Calculated properties

Crystal, Symmetry, System, Functional, Remark, Result, experiment
C6H8BKN4, Cmc21, -, r2SCAN+rVV10 and r2SCAN, -, elastic constant (C44) 11.0 GPa; elastic constant (C55) 3.3 GPa; elastic constant (C66) 6.7 GPa, -
Ga2TeSeS, Cc, -, r2SCAN+rVV10, -, rms displacement along one axis at 298 K (Ga) 0.111 Å; rms displacement along one axis at 298 K (Te) 0.106 Å; rms displacement along one axis at 298 K (Se) 0.107 Å; rms displacement along one axis at 298 K (S) 0.133 Å, -
orthoferrite SmFeO3, -, -, r2SCAN+U, -, mean on site force constant (Sm) 212 N/m; mean on site force constant (Fe) 251 N/m; mean on site force constant (O) 173 N/m, -
SrCo4O8, C2/m, -, r2SCAN+U, -, vibrational free energy (50 K) 80 meV/atom; vibrational free energy (100 K) 79 meV/atom; vibrational free energy (200 K) 73 meV/atom; vibrational free energy (298 K) 61 meV/atom; vibrational free energy (600 K) -9 meV/atom; vibrational free energy (1000 K) -156 meV/atom, -
β-MoSi2, P6222, -, r²SCAN, -, mean electronic permittivity 25.53, -
SiO2, P6222, -, r²SCAN, has imaginary modes; without LO-TO splitting, top optical phonon 1206 cm⁻¹, "SiO2 (rutile (stishovite), P42/mnm): highest zone-centre phonon = 967 cm⁻¹ (Raman scattering)"
LaRh2P2, P4/nmm, -, r²SCAN, -, vibrational free energy (50 K) 36 meV/atom; vibrational free energy (100 K) 33 meV/atom; vibrational free energy (200 K) 17 meV/atom; vibrational free energy (298 K) -10 meV/atom; vibrational free energy (600 K) -133 meV/atom; vibrational free energy (1000 K) -356 meV/atom, -
Eu2(CN2)Cl2, C2/m, -, r²SCAN, -, isochoric specific heat at 298 K 0.342 J/(g K), -
Rb3K5H8, R-3m, -, r²SCAN, -, "rms displacement at 298 K (Rb, c) 0.166 Å; rms displacement at 298 K (Rb, perpendicular to c) 0.165 Å; rms displacement at 298 K (K, c) 0.166 Å; rms displacement at 298 K (K, perpendicular to c) 0.167 Å; rms displacement at 298 K (H, c) 0.208 Å; rms displacement at 298 K (H, perpendicular to c) 0.209 Å", -
Ba2Ni7F18, P-1, T = 300 K, r2SCAN+U, -, frequency below which heat is carried in 100 nm grains (50%) 56 cm-1; frequency below which heat is carried in 100 nm grains (90%) 202 cm-1, -
Sc2AsTe, R-3m, -, r²SCAN, -, electron phonon coupling lambda 0.26; three lowest branches share of lambda 21 %; superconducting temperature 0.00 K; superconducting temperature anisotropic 0.00 K; Sommerfeld coefficient with phonon enhancement 5.7 mJ/(K² mol of formula units); states of both spins at Fermi level 0.48 per eV per atom, -
Ag2Cr2O7, P-1, -, r²SCAN, -, static permittivity 10.1, -